{"compound": "calcium bismuth fluoride CaBiF5", "space_group": "C2/c", "method": "HSE06 hybrid DFT", "computed bandgap [eV]": 6.06}
{"compound": "AgGa3As2Se2", "space_group": "P-4m2", "method": "DFT-LDA", "remark": "without LO-TO splitting", "maximum zone-center phonon frequency (no LO-TO splitting) [cm-1]": 281}
{"compound": "MgSc2Ga intermetallic", "space_group": "Fm-3m", "method": "HSE06 hybrid DFT", "average volume per atom [Å^3/atom]": 20.2}
{"compound": "SbTeO", "space_group": "I4/mmm", "method": "SevenNet-0 (machine-learned potential)", "remark": "doubtful: it relaxed to a cell whose proportions differ from the given one's by over 8%", "wavenumber of the lowest-lying optical phonon at the Brillouin zone centre (negative if imaginary) [cm-1]": -79.37}
{"compound": "GaAl2BN4", "space_group": "I-42m", "system": "at 9 GPa", "method": "r2SCAN meta-GGA", "remark": "doubtful: two programs disagree under PBEsol", "κ_L along the c axis at 300 K [W/(m·K)]": 84.31}
{"compound": "tantalum nickel germanide TaNiGe2", "space_group": "P4/mmm", "method": "rev-vdW-DF2", "average volume per atom [Å^3/atom]": 14.9}
{"compound": "Ga2Al3PBi4", "space_group": "R3m", "method": "DFT-LDA", "DOS near E_F (about ±0.2 eV) [states/eV per atom]": 0.074}
{"compound": "copper magnesium arsenide CuMgAs", "space_group": "P6_3mc", "method": "r2SCAN meta-GGA", "remark": "without LO-TO splitting", "maximum zone-center phonon frequency (no LO-TO splitting) [cm-1]": 309}
{"compound": "palladium silicide Pd5Si", "space_group": "R32", "method": "r²SCAN+SOC", "average volume per atom [Å^3/atom]": 14.4}
{"compound": "B1 titanium(IV) carbide", "system": "+1% uniaxial strain along [111]", "method": "DFT-LDA", "average volume per atom [Å^3/atom]": 9.7, "expt.": "unstrained TiC (Fm-3m): volume 10.13 Å³/atom (diffraction)"}
{"compound": "NaAgLiRhH6", "space_group": "F-43m", "method": "r2SCAN meta-GGA", "formation energy per atom [eV per atom]": -0.24}
{"compound": "Zn7S4TeSe2", "space_group": "Cm", "method": "r2SCAN meta-GGA", "formation energy per atom [eV per atom]": -0.87}
{"compound": "LiHfPdAl intermetallic", "space_group": "F-43m", "method": "DFT (PBEsol)", "hole eff. mass (directional harmonic avg.) [m0]": 0.648, "Hill-averaged shear modulus G_H [GPa]": 74.96, "Hill-averaged Young's modulus [GPa]": 188.1, "second-order elastic constant C11 [GPa]": 189.2, "second-order elastic constant C12 [GPa]": 97.35}
{"compound": "Sc4Zn3Mg intermetallic", "space_group": "R-3m", "system": "on the lattice of Sc4Zn3Al", "method": "DFT (PBEsol)", "DOS near E_F (about ±0.2 eV) [states/eV per atom]": 0.963}
{"compound": "Al2Ga2SbAs3", "space_group": "Pmm2", "method": "r2SCAN meta-GGA", "remark": "without LO-TO splitting", "maximum zone-center phonon frequency (no LO-TO splitting) [cm-1]": 377}
{"compound": "MgMoIr2 intermetallic", "space_group": "P4/mmm", "method": "HSE06 hybrid DFT", "remark": "doubtful: it includes the strain energy of another functional's geometry", "formation energy per atom [eV per atom]": -0.40}
{"compound": "La3Tl2Zn intermetallic", "space_group": "P-3m1", "method": "DFT (PBEsol)", "DOS near E_F (about ±0.4 eV) [states/eV per atom]": 0.953, "mixing energy relative to LaTl and LaZn in the Pm-3m structure [meV atom⁻¹]": 23.04}
{"compound": "O3-sodium cobalt oxide", "space_group": "R-3m", "system": "-2% biaxial strain in the (0001) plane", "method": "DFT (PBEsol)", "wavenumber of the lowest-lying optical phonon at the Brillouin zone centre (negative if imaginary) [cm-1]": 200.4, "directionally averaged lattice thermal conductivity κ_L at 300 K [W/(m·K)]": 39.96, "κ_lat ⊥ c at 300 K [W/(m·K)]": 52.72, "κ_L along the c axis at 300 K [W/(m·K)]": 14.44, "average lattice thermal conductivity of the isotopically pure crystal at 300 K [W/(m·K)]": 39.98, "expt.": "unstrained NaCoO2 (R-3m): thermal conductivity 37 W/(m K) (in the basal plane, 300 K)"}
{"compound": "gadolinium gallium oxide Gd3GaO", "space_group": "Pm-3m", "system": "-2.4% uniaxial strain along [001]", "method": "r2SCAN meta-GGA", "remark": "not the ground state", "wavenumber of the lowest-lying optical phonon at the Brillouin zone centre (negative if imaginary) [cm-1]": 83.09}
{"compound": "PdPtAgGa intermetallic", "space_group": "I4/mmm", "method": "HSE06 hybrid DFT", "remark": "without LO-TO splitting", "maximum zone-center phonon frequency (no LO-TO splitting) [cm-1]": 225}
{"compound": "NbAgNi4", "space_group": "F-43m", "method": "PET-OMat-S (machine-learned potential)", "longitudinal wave speed c_L in a polycrystal [km s⁻¹]": 5.700, "polycrystalline transverse sound velocity [km s⁻¹]": 3.079, "θ_D^el [K]": 437.8}
{"compound": "MgZnGe2O6", "space_group": "C2/c", "method": "DFT (PBEsol)", "remark": "doubtful", "hole eff. mass (directional harmonic avg.) [m0]": 2.384}
{"compound": "Ta3Ni2 intermetallic", "space_group": "I4/mmm", "method": "PET-OMat-S (machine-learned potential)", "remark": "without LO-TO splitting", "maximum zone-center phonon frequency (no LO-TO splitting) [cm-1]": 224}
{"compound": "gold tin antimonide Au4SnSb", "space_group": "P4mm", "method": "MACE-MPA-0 (machine-learned potential)", "second-order elastic constant C11 [GPa]": 79.51, "second-order elastic constant C12 [GPa]": 79.80, "second-order elastic constant C13 [GPa]": 80.45, "second-order elastic constant C33 [GPa]": 102.5, "second-order elastic constant C44 [GPa]": 14.80}